According to rev-vdW-DF2, Bi2Ge3O9 (P63/m) (-3.6% biaxial strain in the (11-20) plane) has a directionally averaged hole effective mass (harmonic mean) of 1.248 m₀, a total energy per atom referenced to zero strain of 16.52 meV atom⁻¹ and a mean in-plane stress σ∥ (positive = tensile) of -4.944 GPa. According to r²SCAN+D3(BJ), C2ZnN2 (I-42d) (remark: doubtful) has a directionally averaged hole effective mass (harmonic mean) of 6.017 m₀. According to mTASK, 2H-WSe2 (P63/mmc) (+2.25% shear strain between [1-100] and [11-20]) has a directionally averaged hole effective mass (harmonic mean) of 0.802 m₀ and a median photon energy of the optical transitions of 4.768 eV. In experiments on WSe2 (1H monolayer, P63/mmc), the hole mass is 0.4 m_e (monolayer, doped, scanning SET compressibility). At the HLE17 level, monoclinic C2H6Hg (P2_1/c, No. 14) (shear strain of +2.25% between the [001] and [010] directions) (remark: doubtful) shows a directionally averaged hole effective mass (harmonic mean) of 3.195 m₀.